{"compound": "GeSc₂Se₄", "system": "ultrathin sheet, biaxial in-plane strain ε = -0.75%", "method": "HSE06 hybrid DFT", "calculated energy gap [eV]": 0.61}
{"compound": "Sn7PbO8", "space_group": "Cm", "method": "rev-vdW-DF2", "calculated energy gap [eV]": 1.17}
{"compound": "cubic CsCdCl₃", "space_group": "Pm-3m", "method": "PW91", "calculated energy gap [eV]": 1.70, "experiment": "CsCdCl3 (P63/mmc): optical gap 4.75 eV (optical absorption)"}
{"compound": "ordered MgS₀.₂₅Se₀.₇₅", "space_group": "Cm", "system": "Cm-type order, 42% pairs of dissimilar atoms", "method": "HSE06@PBE", "calculated energy gap [eV]": 3.70}
{"compound": "SrTiO₃", "space_group": "P4mm", "system": "at a pressure of 15 GPa", "method": "GW (G0W0@LDA)", "calculated energy gap [eV]": 3.58, "experiment": "SrTiO3 (Pm-3m) at ambient pressure: band gap 3.2 eV (powder, photoelectrochemical photocurrent spectrum)"}
{"compound": "Bi₂SeTe₂", "system": "ultrathin sheet", "method": "MS2", "calculated energy gap [eV]": 1.15}
{"compound": "B1 MgO", "system": "at a pressure of 1.5 GPa", "method": "GW (G0W0@PBE)", "calculated energy gap [eV]": 7.45, "experiment": "MgO (Fm-3m) at ambient pressure: band gap 7.8 eV"}
{"compound": "FeNiTe2", "space_group": "P-3m1", "method": "DFT-LDA", "calculated energy gap [eV]": 0.00}
{"compound": "LuVS₄", "space_group": "I4₁/amd", "method": "rSCAN", "calculated energy gap [eV]": 0.78}
{"compound": "MgCd₃Zn₂S₆", "space_group": "P3m1", "system": "+1.5% strain along [1-100], no Poisson relaxation", "method": "HSE06@PBE", "calculated energy gap [eV]": 2.22}
{"compound": "LaAgOS", "space_group": "I-4m2", "system": "same cell size and shape as ErAgOS", "method": "HSE06 hybrid DFT", "calculated energy gap [eV]": 1.09}
{"compound": "chalcopyrite CdGeAs₂", "system": "+0.75% biaxial strain parallel to (001)", "method": "HSE06 hybrid DFT", "calculated energy gap [eV]": 0.18, "experiment": "unstrained CdGeAs2 (I-42d): band gap 0.53 eV (0 K)"}
{"compound": "RuPdPtNi", "space_group": "Pmmm", "system": "same cell size and shape as RuCoPtNi", "method": "DFT (PBE)", "calculated energy gap [eV]": 0.00}
{"compound": "GeSe", "system": "sheet, +1.6% uniaxial strain in its plane, at right angles to a shortest lattice vector", "method": "DFT (PBE)", "calculated energy gap [eV]": 2.21}
{"compound": "WSnS₃Se", "space_group": "P3m1", "method": "HSE06 hybrid DFT", "remark": "doubtful: the step to a band edge, which was taken from another method's bands, may not hold here", "calculated energy gap [eV]": 0.34}
{"compound": "Ge2Al2O5", "space_group": "P-3m1", "system": "on the lattice of Ge2Ga2O5", "method": "DFT-LDA", "calculated energy gap [eV]": 0.59}